Calculated properties

Compound & Space group & Method & Result & lab value \\
\hline
RbKSbOF5 & Cm & r²SCAN+rVV10 & average volume per atom 15.7 Å³ per atom & - \\
CsK2TlNbO3F3 & I4mm & r²SCAN+rVV10 & modulus of elasticity in shear 16 GPa; modulus of elasticity 44 GPa & - \\
LiY4AlSi2 & C2/m & DFT-r2SCAN & density ρ 3.87 g/cc; energy above the convex hull of competing phases 91 meV per atom; crystal binding energy relative to isolated atoms 4.42 eV/atom; total DOS at the Fermi energy 0.40 per eV per atom & - \\
GaAlSbAs & R3m & r²SCAN+rVV10 & modulus of elasticity in shear 37 GPa; modulus of elasticity 93 GPa & - \\
Ac2Zr2O7 & Imma & DFT-HSE06 & average volume per atom 15.0 Å³ per atom & - \\
Cs2Li6HfTe6 & R-3 & r²SCAN+rVV10 & incompressibility 16 GPa & - \\
Sc3AsSe2 & Immm & DFT-r2SCAN & incompressibility 87 GPa & - \\
PbMn4O9 & C2/m & r²SCAN+U+rVV10 & ΔHf -1.75 eV/atom & - \\
Rb5Nb12O32 & P2/m & DFT-r2SCAN & net magnetization 0.00 μB/atom & - \\
(013) BiScSnO6 surface & Pnc2 & band alignment in G0W0 (on r²SCAN's bands) & IP (G0W0) 8.57 eV; one-shot GW electron affinity at the most stable facet 5.79 eV & - \\
BaC6 & P63/mmc & DFT-HSE06 & calculated energy gap 0.00 eV & band gap 0 eV (a metal, no gap) \\
La2SiO4Te & Pbcm & DFT-r2SCAN & density ρ 6.12 g/cc; energy above the convex hull of competing phases -30 meV per atom; crystal binding energy relative to isolated atoms 6.51 eV/atom & - \\
Mn3Pd2 & Cmcm & r²SCAN+rVV10 & density ρ 8.59 g/cc; energy above the convex hull of competing phases 43 meV per atom; crystal binding energy relative to isolated atoms 4.25 eV/atom; total DOS at the Fermi energy 0.38 per eV per atom & - \\
RbTa8C4Se8 & P3m1 & DFT-r2SCAN & ΔHf -0.95 eV/atom & - \\
CaCdBe2F8 & I-4 & DFT-HSE06 & calculated direct gap Eg^dir 8.09 eV & - \\
YGa2 & P6/mmm & revTPSS & ΔHf -0.76 eV/atom & formation enthalpy -204 kJ/mol (give or take 0.024, by direct synthesis calorimetry) \\